HSE06 gives Ni2AuGa (P4/mmm, no. 123) a mean atomic volume of 13.0 Å3/atom.
PBEsol predicts that NbNi2Si3 (P-4m2, no. 115) has a mean atomic volume of 14.1 Å3/atom.
PBEsol predicts that ordered Ni2Ga2Si0.5Ge0.5 (C2/m, no. 12) has a mean atomic volume of 13.3 Å3/atom.
AM05 gives MoPt3Al2 (P4/mmm) a mean atomic volume of 14.4 Å3/atom.
PET-OMat-S+D3(BJ) (machine-learned potential) predicts that rhombohedral barium titanate has a mean atomic volume of 13.1 Å3/atom. When it is measured, the volume is 12.84 Å³/atom (diffraction).
PET-OMat-S (machine-learned potential) predicts that cubic perovskite strontium metasilicate (under 5 GPa pressure) has a mean atomic volume of 9.8 Å3/atom. Experimentally, SrSiO3 (C2/c) at ambient pressure has a volume of 14.87 Å³/atom (293 K, diffraction).
PBEsol predicts that LuGa2N3 (Imm2, no. 44) has a mean atomic volume of 12.9 Å3/atom.
LC-ωPBE gives KZn2AlO4 (I-42m, no. 121) a mean atomic volume of 12.4 Å3/atom.